Calculated properties

| Compound | Space group | System | Method | Remark | Result | expt. |
|---|---|---|---|---|---|---|
| NiCu₂Zn | P4/mmm, #123 | at 1.5 GPa | PBE | - | electronic density of states near the Fermi level (within about 0.2 eV) 0.277 states/eV per atom; Fermi velocity averaged over the Fermi surface 6.379 10⁵ m/s | - |
| AuInO₂ | R3̄m, #166 | - | PBEsol | - | electronic density of states near the Fermi level (within about 0.2 eV) 0.173 states/eV per atom; Fermi velocity averaged over the Fermi surface 1.902 10⁵ m/s | - |
| MnAs | P6₃/mmc, #194 | using the MnSb cell parameters | rSCAN | - | electronic density of states near the Fermi level (within about 0.2 eV) 0.314 states/eV per atom; Fermi velocity averaged over the Fermi surface 6.225 10⁵ m/s; degree of spin polarisation around EF 52.50 %; largest atomic spin magnetic moment 4.152 μ_B | unstrained MnAs (NiAs type, P63/mmc): ordered moment = 2.7 μB (powder, for Mn, 293 K, magnetic form factor extrapolated to zero scattering vector, neutron diffraction) |
| Ba2LaIrO6 | R-3 | -1.2% biaxial strain in the (0001) plane | PBE | - | electronic density of states near the Fermi level (within about 0.2 eV) 0.359 states/eV per atom; degree of spin polarisation around EF -96.15 %; largest atomic spin magnetic moment 0.865 μ_B; strain energy per atom 2.166 meV atom⁻¹; average of the two in-plane principal stresses (tension taken as positive) -1.691 GPa | - |
| CoCuAl₂ | Fm3̄m, #225 | - | PBEsol | - | electronic density of states near the Fermi level (within about 0.2 eV) 0.512 states/eV per atom; Fermi velocity averaged over the Fermi surface 5.577 10⁵ m/s | - |
| Nd₂CuO₄ | I4/mmm, #139 | under uniaxial strain of +3% in the [100] direction | PBEsol | - | electronic density of states near the Fermi level (within about 0.2 eV) 1.634 states/eV per atom; degree of spin polarisation around EF 95.30 %; largest atomic spin magnetic moment 2.721 μ_B; strain energy per atom 6.432 meV atom⁻¹; axial stress under uniaxial loading (tensile positive) 5.437 GPa | Nd2CuO4 (I4/mmm): ordered moment = 1.3 μB (for Nd, roughly, at 0.4 K, by neutron scattering, on a single crystal) |
| Pt₂NiCu₃ | P3̄m1, #164 | -2% equibiaxial strain in (0001) | PBE | - | electronic density of states near the Fermi level (within about 0.2 eV) 0.759 states/eV per atom; degree of spin polarisation around EF -47.83 %; largest atomic spin magnetic moment 0.685 μ_B; strain energy per atom 12.15 meV atom⁻¹; average of the two in-plane principal stresses (tension taken as positive) -7.785 GPa | - |
| PbSn | R3̄m, #166 | - | PBEsol | - | electronic density of states near the Fermi level (within about 0.2 eV) 0.518 states/eV per atom; Fermi velocity averaged over the Fermi surface 13.34 10⁵ m/s | - |
| face-centered cubic Ag | - | - | LDA | - | electronic density of states near the Fermi level (within about 0.2 eV) 0.251 states/eV per atom; Fermi velocity averaged over the Fermi surface 14.72 10⁵ m/s; GH 38.59 GPa; E_Hill 105.8 GPa; C11 159.4 GPa; C12 124.0 GPa | shear modulus = 27 GPa (isotropic), Young's modulus = 83 GPa (bulk reference value), C11 = 123 GPa, C12 = 93.4 GPa (fcc, 298 K) |
| PtCo₃Ge₂Si₂ | Pm, #6 | under uniaxial strain of -1% in the [001] direction | TPSS | - | electronic density of states near the Fermi level (within about 0.2 eV) 0.414 states/eV per atom | - |
| MoAg | P4/nmm, #129 | using the ZrAg cell parameters | WC | - | electronic density of states near the Fermi level (within about 0.2 eV) 0.962 states/eV per atom; Fermi velocity averaged over the Fermi surface 3.592 10⁵ m/s | - |
| In₃SbBi₂ | P3m1, #156 | - | PBEsol | doubtful | electronic density of states near the Fermi level (within about 0.2 eV) 0.055 states/eV per atom | - |